First-principles data

formula  space group  case  method  remark  result  measured
TiV4Cr  P21/m  -  r2SCAN+SOC  -  m<sub>orb</sub>(Ti) for M ∥ [1 0 −0.88] -0.006 Bohr magnetons; m<sub>orb</sub>(Cr) for M ∥ [1 0 −0.88] -0.011 Bohr magnetons; m<sub>orb</sub>(Ti) for M ∥ [1 0 0.58] -0.006 Bohr magnetons; m<sub>orb</sub>(Cr) for M ∥ [1 0 0.58] -0.013 Bohr magnetons  -
Fe<sub>6</sub>RhIr  P4/mmm  -  r2SCAN+SOC  -  m<sub>orb</sub>(Rh) for M ∥ c 0.062 Bohr magnetons; m<sub>orb</sub>(Ir) for M ∥ c 0.107 Bohr magnetons; Rh orbital moment for magnetization along the a axis 0.065 Bohr magnetons; Ir orbital moment for magnetization along the a axis 0.094 Bohr magnetons  -
Tl<sub>2</sub>Cu<sub>2</sub>SnS<sub>4</sub>  Ibam  using the r²SCAN-relaxed structure  G0W0@r2SCAN, plus r2SCAN's shift by spin-orbit coupling  -  computed VBM–CBM gap 1.09 eV  band gap 1.4 eV (powder)
Ba2(CN2)Cl2  C2/m  at 300 K  r2SCAN+rVV10  -  lattice contribution to the thermal conductivity along a within one grain of size 100 nm 2.7 W/(m·K); single-grain lattice thermal conductivity κ<sub>l</sub> (b axis, 100 nm grain) 2.7 W/(m·K)  -
Cu<sub>2</sub>ZnGeTe<sub>4</sub>(001)/Sb<sub>2</sub>Se<sub>3</sub>(100) heterojunction  -  -  r2SCAN+rVV10 with HSE06 band edges  this method missed its lab check  valence-band offset (film minus the substrate) 0.91 eV; conduction-band offset (film minus the substrate) -0.10 eV  -
RuIrSi<sub>2</sub>  Cm  -  r²SCAN  -  abs(C<sub>Q</sub>) for Ir 354 MHz; highest NQR transition frequency for Ir 203 MHz  -
Bi<sub>6</sub>GeSe<sub>10</sub>  R-3m  -  r2SCAN+SOC  The undoped crystal's own electrons and holes change the coefficient by 10 μV/K or more up to 10¹⁸ per cm³ at 300 K, up to 10¹⁹ at 600 K and up to 10²⁰ at 900 K, and the second set's often at heavier doping and lower temperature too. Those values, of which some even have their sign reversed, hang on the gap, and on giving electrons and holes the same relaxation time. r2SCAN usually makes a gap too narrow. HSE06 gives these bands a gap of 0.18 eV  thermoelectric power of the undoped crystal at 600 K -67 μV/K  -
CoMnP<sub>2</sub>O<sub>7</sub>  P1  -  r2SCAN+U  -  √⟨u²⟩ per Cartesian component for Co at 298 K 0.077 angstrom; √⟨u²⟩ per Cartesian component for Mn at 298 K 0.091 angstrom; √⟨u²⟩ per Cartesian component for P at 298 K 0.066 angstrom; √⟨u²⟩ per Cartesian component for O at 298 K 0.097 angstrom  -
Zr<sub>3</sub>O<sub>3</sub>N<sub>2</sub>  Cm  Nb<sub>Zr</sub>, site at 0.67 0 0.19, multiplicity 2, Wyckoff letter a  r2SCAN with HSE06 band edges  -  (+/0) level relative to the valence band maximum 3.09 eV; (+/0) level's depth below the conduction band minimum 0.79 eV; (-/3-) level relative to the valence band maximum 3.77 eV; (-/3-) level's depth below the conduction band minimum 0.11 eV  -
RbCu<sub>2</sub>TaTe<sub>4</sub>  Ama2  -  r2SCAN+SOC  The undoped crystal's own electrons and holes change the coefficient by 10 μV/K or more up to 10¹⁸ per cm³ at 900 K, and the second set's often at heavier doping and lower temperature too. Those values hang on the gap, and on giving electrons and holes the same relaxation time. r2SCAN usually makes a gap too narrow. HSE06 gives these bands a gap of 1.70 eV  intrinsic σ/τ along the a axis at 600 K 5e-05 ×10¹⁸ per Ω m s; intrinsic b-axis conductivity per unit relaxation time (σ<sub>b</sub>/τ) at T = 600 K 1.5e-05 ×10¹⁸ per Ω m s; σ<sub>cc</sub>/τ at zero doping and T = 600 K 3.5e-05 ×10¹⁸ per Ω m s  -
Nb<sub>3</sub>Si(100) contact to K<sub>3</sub>AuO(100)  -  -  r2SCAN+rVV10 with HSE06 band edges  this method failed a lab check: a barrier's change between two metals on one substrate  n-type Schottky barrier -0.01 eV  -
La<sub>2</sub>Ir<sub>2</sub>Zn<sub>3</sub>  C2/m  Ir-193 Moessbauer spectrometry  r²SCAN  -  quadrupole splitting (QS) at the Ir site 6.03 mm/s; principal component of the electric field gradient at the iridium site 36.5 ×10²¹ V/m²; electric field gradient asymmetry η at the iridium nucleus 0.66  -